According to PET-OMat-S (machine-learned potential), Hf4GaGeC2 (space group P-6m2, #187) has a bulk modulus B of 139 GPa.
At the PBEsol level, GaAs (gallium arsenide) (space group P63/mmc, #194) shows a bulk modulus B of 80 GPa. In experiments on GaAs (F-43m), the bulk modulus is 74.8 GPa.
According to PET-MAD-S 1.6 (machine-learned potential), LaPdZnGe2 (space group I-4m2, #119) has a bulk modulus B of 86 GPa.
At the PBEsol level, Ti2Ir2BiSb (space group P-4m2) shows a bulk modulus B of 162 GPa.
According to MACE-MPA-0 (machine-learned potential), ordered Ba0.25Sr0.75PtNi (space group Pmm2, #25) has a bulk modulus B of 88 GPa.
According to PET-OMAD-S (machine-learned potential), CsGeSbBr6 (space group P312, #149) has a bulk modulus B of 12 GPa.
According to MACE-MPA-0 (machine-learned potential), Ir3ZnGa2 (space group P4/mmm, #123) has a bulk modulus B of 231 GPa.
At the PET-OMat-S (machine-learned potential) level, Li2MgBrCl3 (space group Amm2) shows a bulk modulus B of 22 GPa.
At the PBEsol level, MoNi3 (space group Pm-3n, #223) shows a bulk modulus B of 253 GPa.
At the PBEsol level, GaAl4P2N3 (space group C2, #5) shows a bulk modulus B of 137 GPa.
At the PET-MAD-S 1.6 (machine-learned potential) level, B2Ga2Al3As7 (space group R3m) shows a bulk modulus B of 79 GPa.
According to PET-OMat-S (machine-learned potential), FeIn3 (space group P42/mnm, #136) has a bulk modulus B of 76 GPa.
At the PBEsol level, CoMn3B2 (space group Fmm2, #42) shows a bulk modulus B of 313 GPa.
At the HSE06 level, Hf2CuSn (space group P4/mmm, #123) shows a bulk modulus B of 116 GPa.
At the SevenNet-0 (machine-learned potential) level, La2YScO6 (space group R3, #146) shows a bulk modulus B of 125 GPa.
At the MACE-MPA-0 (machine-learned potential) level, MgLu3O (space group Pm-3m, #221) shows a bulk modulus B of 81 GPa.
According to MACE-MPA-0 (machine-learned potential), PtZnAg2 (space group P4mm, #99) has a bulk modulus B of 102 GPa.
According to PET-OMat-S+D3(BJ) (machine-learned potential), TiSe2I2 (space group C2/m, #12) has a bulk modulus B of 20 GPa.
According to PBEsol, TiHf2NbC4 (space group Pmm2, #25) has a bulk modulus B of 270 GPa.
At the PBEsol level, Cu2MgGeTe4 (space group I-4) shows a bulk modulus B of 51 GPa.
At the PBEsol level, BaMg2Sb2 (space group I4/mmm, #139) shows a bulk modulus B of 37 GPa.
According to rVV10, CdPSeS2 (space group C2/m, #12) has a bulk modulus B of 28 GPa.
According to EAM (force field), TaMo5 (space group C2/m, #12) has a bulk modulus B of 255 GPa.
According to PBEsol, Ti5AgAl4 (space group P4/mmm, #123) has a bulk modulus B of 122 GPa.